TiCuAl2 [#31] | PET-OMAD-S (machine-learned potential) | volume per atom: 14.6 Å³/atom
Na3ScCl6 [P21/c], (010) surface, 10.8 Å film | RPBE (remark: doubtful: it includes the strain energy of another functional's geometry) | surface energy: 0.24 J/m^2
HfZr4C2N3 [#8] | r²SCAN+rVV10 | density of states N(E) averaged over approximately E_F ± 0.4 eV: 0.242 states/eV per atom
TaWS4 [#187], Fe replacing W (Fe(W)), 1 out of 4 | PBE+D3(BJ) | a-axis lattice constant: 3.228 Å | lattice parameter c: 11.90 Å | average of the 6 shortest interatomic distances from the doping site: 2.339 Å | relative change in mean atomic volume: -1.100 %
MnCoPd3Pt3 [#115] | GGA-PBEsol | a-axis lattice constant: 3.841 Å | lattice parameter c: 7.665 Å
GaAl2PAs2 [#8] | GGA-PBEsol | formation enthalpy: -0.43 eV per atom
Mn2Co2Al3In [Fmmm] | LDA (remark: doubtful) | density of states N(E) averaged over approximately E_F ± 0.4 eV: 0.812 states/eV per atom | degree of spin polarisation around E_F: -29.41 % | largest local spin magnetic moment μ_spin: 2.314 μB
Cd3ZnS2Te2 [#35] | Stillinger-Weber (force field) | VRH shear modulus G: 27.82 GPa | isotropic Young's modulus in the Voigt–Reuss–Hill (VRH) scheme: 71.77 GPa | Γ-point frequency of the computational cell's topmost phonon branch: 393.2 cm-1 | ν_H: 0.290 | polycrystalline longitudinal sound velocity: 4.173 km s⁻¹ | polycrystalline shear wave velocity: 2.269 km s⁻¹
CdZnO2 [P3m1], neutral Cd vacancy (site 3 of 3), 36-atom cell | GGA-PBEsol | average nearest-neighbor outward relaxation at the defect site: 0.087 Å | greatest distance moved by any host atom: 0.183 Å
ScAlO3 [#161], neutral Sc vacancy (V(Sc)), supercell size: 40 atoms | LDA | total spin magnetic moment of the cell: 3 μB | largest local spin magnetic moment μ_spin: 0.479 μB
TaWS2Se2 [#156], neutral Ta vacancy (V(Ta)), supercell size: 24 atoms | r²SCAN | density of states N(E) averaged over approximately E_F ± 0.4 eV: 0.234 states/eV per atom
LiAsF6 [#148], Ru replacing As (Ru(As)), 1 out of 4 | HSE06@PBE | calculated HOMO-LUMO gap: 3.777 eV | total spin magnetic moment of the cell: 3 μB | largest local spin magnetic moment μ_spin: 2.104 μB
MnS [#36], neutral S vacancy (V(S)), supercell size: 32 atoms | r²SCAN | total spin magnetic moment of the cell: 0.000 μB | largest local spin magnetic moment μ_spin: 4.207 μB
Nb5VN3 [Cm], (010) surface, 13.7 Å film | GGA-PBE | surface energy: 2.68 J/m^2
bcc Li, (110)-oriented surface, 12.1 Å thick film | r²SCAN | density of states N(E) averaged over approximately E_F ± 0.2 eV: 0.475 states/eV per atom
xenotime YPO4 [I41/amd], (110) surface, 9.7 Å film | LDA | calculated band gap: 4.77 eV; vs observed: bulk YPO4 (I41/amd): optical gap = 8.55 eV (powder, 7 K, exciton peak in VUV luminescence excitation spectrum)